formula  space group  method  result  experiment
orthorhombic CdSn2O5  Cmcm, no. 63  HSE06 hybrid DFT  calculated direct band gap 2.32 eV; bandgap calculated with spin–orbit coupling (SOC) 2.14 eV; ρ 6.38 g/cm^3; energy above the convex hull of competing phases 73 meV atom⁻¹  -
tetragonal Mg2SiSe4  I-4, no. 82  HSE06 hybrid DFT  calculated direct band gap 3.33 eV; bandgap calculated with spin–orbit coupling (SOC) 3.17 eV  -
monoclinic HfP2O7  P21/c, no. 14  HSE06 hybrid DFT  calculated direct band gap 7.12 eV  -
rhombohedral AgPbBr3  R3c, no. 161  HSE06 hybrid DFT  calculated direct band gap 3.45 eV  -
orthorhombic GaAsSe3  Cmc21, no. 36  HSE06 hybrid DFT  calculated direct band gap 1.70 eV; bandgap calculated with spin–orbit coupling (SOC) 0.82 eV  -
Cs3Bi2I6Br3  P-3m1  HSE06 hybrid DFT  calculated direct band gap 2.56 eV; bandgap calculated with spin–orbit coupling (SOC) 1.76 eV  band gap = 2.04 eV (P-3m), band gap = 2.05 eV
cubic Ca3In2Ge3O12  Ia-3d, no. 230  HSE06 hybrid DFT  calculated direct band gap 4.62 eV; bandgap calculated with spin–orbit coupling (SOC) 4.61 eV; ρ 5.03 g/cm^3; energy above the convex hull of competing phases -45 meV atom⁻¹  -
hexagonal ScNbN2  P63/mmc, no. 194  HSE06 hybrid DFT  calculated direct band gap 0.42 eV; bandgap calculated with spin–orbit coupling (SOC) 0.37 eV  -
Li2Ta4O11  R-3c  HSE06 hybrid DFT  calculated direct band gap 5.21 eV; bandgap calculated with spin–orbit coupling (SOC) 4.91 eV; ρ 7.46 g/cm^3; energy above the convex hull of competing phases 23 meV atom⁻¹  -
rock-salt SrO  Fm-3m  HSE06 hybrid DFT  calculated direct band gap 4.89 eV; bandgap calculated with spin–orbit coupling (SOC) 4.77 eV  smallest direct gap = 5.79 eV (NaCl structure, 2 K, at X), band gap = 6.1 eV (rocksalt, powder, O K-edge XES and XAS)
Ba4Ge2Te5Se3  P1  HSE06 hybrid DFT  calculated direct band gap 1.46 eV; bandgap calculated with spin–orbit coupling (SOC) 1.31 eV  -
NiVO4  C2/m  r2SCANh  calculated direct band gap 1.30 eV; ρ 4.39 g/cm^3; energy above the convex hull of competing phases 124 meV atom⁻¹  -